First-principles data

With HSE06, we obtain for MgCd2S3 (No. 156) (remark: without LO-TO splitting) a highest optical phonon frequency at Γ of 376 cm^-1.
When Ga2O3 (beta (monoclinic), C2/m) is measured, the highest zone-centre phonon is 766.2 cm⁻¹ (single crystal, Raman spectroscopy). With r²SCAN, we obtain for Ga2O3 (Pnma) (remark: without LO-TO splitting) a highest optical phonon frequency at Γ of 802 cm^-1.
Calculations on ordered Ba0.5Sr0.5ZnOS (No. 156) with MACE-MPA-0 (machine-learned potential) (remark: without LO-TO splitting) yield a highest optical phonon frequency at Γ of 604 cm^-1.
Calculations on AlRhF6 (No. 148) with PBEsol (remark: without LO-TO splitting) yield a highest optical phonon frequency at Γ of 645 cm^-1.
Calculations on CaYSbS (R3m) with PET-OMAD-S (machine-learned potential) (remark: without LO-TO splitting) yield a highest optical phonon frequency at Γ of 221 cm^-1.
Calculations on Au2ZnGeTe4 (No. 121) with r²SCAN (remark: without LO-TO splitting) yield a highest optical phonon frequency at Γ of 209 cm^-1.
Calculations on TlGeP (No. 156) with PET-MAD-S 1.6 (machine-learned potential) (remark: without LO-TO splitting) yield a highest optical phonon frequency at Γ of 357 cm^-1.
With PET-OMat-S (machine-learned potential), we obtain for V2MoCr (F-43m) (-1.5% biaxial strain in the (001) plane) (remark: without LO-TO splitting) a highest optical phonon frequency at Γ of 313 cm^-1.
Calculations on NaCa2BiO (P4/mmm) with PBEsol (remark: without LO-TO splitting) yield a highest optical phonon frequency at Γ of 334 cm^-1.
With PET-OMat-S (machine-learned potential), we obtain for chalcopyrite zinc silicon nitride (-1% equibiaxial strain in (110)) (remark: without LO-TO splitting) a highest optical phonon frequency at Γ of 880 cm^-1.
With r²SCAN, we obtain for Fr2NbSeCl5 (No. 107) (+3% [001] uniaxial strain, lateral dimensions fixed) (remark: without LO-TO splitting) a highest optical phonon frequency at Γ of 337 cm^-1.
Calculations on AuSbS2 (No. 6) with BEEF-vdW (remark: without LO-TO splitting) yield a highest optical phonon frequency at Γ of 362 cm^-1.
Calculations on VZr2 (P6/mmm) with SOGGA (remark: without LO-TO splitting) yield a highest optical phonon frequency at Γ of 191 cm^-1.
With PBEsol, we obtain for inverse Heusler Mn2CoSi (remark: without LO-TO splitting) a highest optical phonon frequency at Γ of 336 cm^-1.
With SevenNet-l3i5 (machine-learned potential), we obtain for tetrapalladium sulfide (Pd4S) (No. 114) (-1% [110] uniaxial strain) (remark: without LO-TO splitting) a highest optical phonon frequency at Γ of 268 cm^-1.
With r²SCAN, we obtain for MgCdHgS3 (Cm) (remark: without LO-TO splitting) a highest optical phonon frequency at Γ of 341 cm^-1.
With HSE06, we obtain for NaLi2BiI6 (No. 146) (remark: without LO-TO splitting) a highest optical phonon frequency at Γ of 199 cm^-1.
With N12, we obtain for CdSc2InN (No. 123) (remark: without LO-TO splitting) a highest optical phonon frequency at Γ of 396 cm^-1.
With PBEsol, we obtain for Mg2CdPd3Zn2 (No. 71) (remark: without LO-TO splitting) a highest optical phonon frequency at Γ of 273 cm^-1.
With r²SCAN, we obtain for Mg2Cu3S4Te (R3m) (-1.5% uniaxial strain along [0001]) (remark: without LO-TO splitting) a highest optical phonon frequency at Γ of 408 cm^-1.
Calculations on ScPdAgZn (No. 216) with PBEsol (remark: without LO-TO splitting) yield a highest optical phonon frequency at Γ of 230 cm^-1.
Calculations on bismuth copper oxysulfide (BiCuOS) (No. 129) with PBEsol (remark: without LO-TO splitting) yield a highest optical phonon frequency at Γ of 440 cm^-1.
With PBEsol, we obtain for HfNbAl4 (F-43m) (remark: without LO-TO splitting) a highest optical phonon frequency at Γ of 535 cm^-1.
With PBEsol, we obtain for ordered Mg0.25Zn0.75S0.5Se0.5 (No. 160) (-0.5% [0001] uniaxial strain) (remark: without LO-TO splitting) a highest optical phonon frequency at Γ of 378 cm^-1.
Calculations on ordered Zn0.4Cd0.6S0.6Te0.4 (No. 160) with PBEsol (remark: without LO-TO splitting) yield a highest optical phonon frequency at Γ of 309 cm^-1.
Calculations on K2HgSiS2Se2 (C2) with PET-OMAD-S+D3(BJ) (machine-learned potential) (remark: without LO-TO splitting) yield a highest optical phonon frequency at Γ of 526 cm^-1.
With PBEsol, we obtain for YAlTe3 (P21/m) (remark: without LO-TO splitting) a highest optical phonon frequency at Γ of 378 cm^-1.
Calculations on InAuSb2 (No. 115) with PET-OMat-S (machine-learned potential) (remark: doubtful: it relaxed to a cell whose proportions differ from the given one's by over 8%; without LO-TO splitting) yield a highest optical phonon frequency at Γ of 160 cm^-1.
With PBEsol, we obtain for Ba2Ag5LaSe5S (Cm) (+1% biaxial strain in the (010) plane, other dimensions held) (remark: without LO-TO splitting) a highest optical phonon frequency at Γ of 225 cm^-1.
Calculations on Heusler HfPd2Sn (No. 225) with BEEF-vdW (remark: without LO-TO splitting) yield a highest optical phonon frequency at Γ of 140 cm^-1.
Calculations on Hf2TiN2 (No. 166) (under +3.38% shear between [0001] and [1-100]) with PET-OMAD-S (machine-learned potential) (remark: without LO-TO splitting) yield a highest optical phonon frequency at Γ of 571 cm^-1.
Calculations on HfZrSnN (No. 187) with MACE-MPA-0 (machine-learned potential) (remark: without LO-TO splitting) yield a highest optical phonon frequency at Γ of 401 cm^-1.